First-principles data

r2SCAN+rVV10 predicts that BiScSe3 (No. 160) has a volumetric mass density of 6.17 g/cm3, a ΔE vs. competing phases of 42 meV/atom and a cohesion energy of 4.14 eV per atom.
r²SCAN gives ZrTiGe2N5 (No. 187) a volumetric mass density of 5.48 g/cm3, a ΔE vs. competing phases of 220 meV/atom, a cohesion energy of 5.45 eV per atom and a Fermi-level density of states of 0.31 per eV per atom.
GGA-PBEsol gives the FeNi2Ge3(101) surface (No. 62) a vacuum work function of 4.80 eV.
r²SCAN predicts that CuHgFeS3 (C2) has a maximal altermagnetic spin-splitting energy of 0.19 eV, an avg. altermagnetic splitting ΔE_avg of 0.038 eV and an E(lowest non-altermagnetic order) − E(lowest altermagnetic order) of 7.7 meV per magnetic atom.
r²SCAN gives FeNbTe2 (No. 156) a maximum magnetic moment on an individual atom of 1.90 μB, a magnetic polarization J of 0.00 T, a magnitude of the spin polarization at the Fermi level of 0.00 % and a ferromagnetic stabilization energy relative to the lowest competing magnetic order of -27.2 meV per magnetic atom.
r²SCAN gives Y4Rh7Ge6 (No. 229) a bulk modulus B of 144 GPa.
r²SCAN gives Sc3In (Pm-3m) a bulk modulus B of 66 GPa.
r2SCAN+U predicts that MgAl4V3B4O16 (No. 11) has a maximum magnetic moment on an individual atom of 2.25 μB, a magnetic polarization J of 0.00 T and a ferromagnetic stabilization energy relative to the lowest competing magnetic order of -14 meV per magnetic atom.
HSE predicts that Ra4BaThMo2O12 (P-1) has a magnetic moment of 0.00 μB/atom.
HSE predicts that lithium iron nitride (Li3FeN2) (No. 206) has an average volume per atom of 9.1 Å3/atom.
r²SCAN predicts that Ga2SiO5 (No. 150) has a volumetric mass density of 4.40 g/cm3, a ΔE vs. competing phases of 25 meV/atom and a cohesion energy of 5.48 eV per atom.
r2SCAN+U gives Fr2BiCu3F11 (Pm) a computed bandgap of 2.77 eV.
r2SCAN+rVV10 predicts that bismuth (Bi) (No. 186) has an average volume per atom of 37.1 Å3/atom. Experimentally, Bi (R-3m) has a volume of 35.39 Å³/atom (diffraction).
r2SCAN+rVV10 gives ZnSnSiO5 (No. 54) a magnetic moment of 0.00 μB/atom.
r2SCAN+U+rVV10 predicts that K4AgCuSiF12 (No. 10) has a maximum magnetic moment on an individual atom of 0.80 μB and a magnetic polarization J of 0.00 T.
r²SCAN gives Hf2GeN4 (R-3) an E_form of -1.17 eV per atom.